We ran DFT-r2SCAN on the (100) surface of Hg3BeSe4 in P-43m and found that its ionization energy is 5.48 eV.
We ran r2SCAN+U on NaGdTiO4 in Pbcm and found that its net moment is 0.00 μB/atom.
When Zn2SiO4-III (temperature: 300) is calculated with Boltzmann equation in PET-MAD, on a structure that the potential relaxed and DFT didn't, the share of the lattice thermal conductivity that is tunnelling between modes at 300 K by the Boltzmann equation in a learned potential is 1.91 %, the share of the heat-carrying phonons' scattering that is by four-phonon collisions at 300 K by the Boltzmann equation in a learned potential is 8.5 %, the free path beyond which half of the heat is carried at 300 K by the Boltzmann equation in a learned potential is 88.5 nm, the lattice thermal conductivity along a at 300 K by the Boltzmann equation in a learned potential is 8.47 W/(m K), the lattice thermal conductivity along b at 300 K by the Boltzmann equation in a learned potential is 11.25 W/(m K) and the lattice thermal conductivity along c at 300 K by the Boltzmann equation in a learned potential is 11.99 W/(m K).
When SrZnFeP2O8 in P-1 is calculated with Boltzmann equation in r2SCAN+U, the share of the lattice thermal conductivity that is tunnelling between modes at 300 K by the Boltzmann equation in r2SCAN+U is 16.71 % and the mean width of the phonons, as a share of their frequency, at 300 K by the Boltzmann equation in r2SCAN+U is 2.92 %.
We ran r2SCAN+rVV10 on Bi2CaO4 in C2/m and found that its energy of formation is -1.90 eV/atom.
We ran DFT-r2SCAN on BaPr2PdO5 in P4/mbm and found that its density is 7.30 g/cm³ and its energy above competing phases is -36 meV/atom.
We ran r2SCAN, at 300 K with vibrations on IrLaP in I41md and found that its volume at 300 K with vibrations by r2SCAN is 20.82 Å³ per atom.
When Ir3Ba4O10 in Cmce is calculated with DFT-r2SCAN, the computed band gap is 0.00 eV.
When HgBeTe2 in I-42d (temperature: 300, grain: 20, mass of: Hg, mass: 24.3) is calculated with Boltzmann equation in r2SCAN, with Hg's mass set to 24.3, the share of the lattice thermal conductivity that is tunnelling between modes at 300 K by the Boltzmann equation in r2SCAN, with one element's mass changed is 2.05 %, the share of the heat-carrying phonons' scattering that is by four-phonon collisions at 300 K by the Boltzmann equation in r2SCAN, with one element's mass changed is 18.8 %, the free path beyond which half of the heat is carried at 300 K by the Boltzmann equation in r2SCAN, with one element's mass changed is 69.6 nm, the lattice thermal conductivity along a at 300 K by the Boltzmann equation in r2SCAN, with one element's mass changed is 5.55 W/(m K), the lattice thermal conductivity along b at 300 K by the Boltzmann equation in r2SCAN, with one element's mass changed is 5.55 W/(m K) and the lattice thermal conductivity along c at 300 K by the Boltzmann equation in r2SCAN, with one element's mass changed is 4.88 W/(m K).
We ran r2SCAN+rVV10 on B-Ho2O3 and found that its volume is 13.3 Å³/atom. Measurements on Ho2O3 (Ia-3) find a volume of 14.91 Å³/atom (diffraction).
We ran DFT-r2SCAN on a Cd4BaGe2(041) slab in Cmmm and found that its surface energy is 0.52 J/m2.
When YTlS2 in R-3m is calculated with r2SCAN+rVV10, the density is 5.76 g/cm³ and the cohesive energy is 4.95 eV/atom.
When CuGeAsTe in Pca21 is calculated with DFT-r2SCAN, the shear modulus is 31 GPa and the Young's modulus is 80 GPa.
When rocksalt RaSe in Fm-3m is calculated with r2SCAN+rVV10, the energy of formation is -2.25 eV/atom.
When Ca2Ga2SiO6(OH)2 in I-42m is calculated with r2SCAN+rVV10, the net moment is 0.00 μB/atom.
We ran r2SCAN+rVV10 on SmCs2F5 in Pnma and found that its shear modulus is 17 GPa and its Young's modulus is 44 GPa.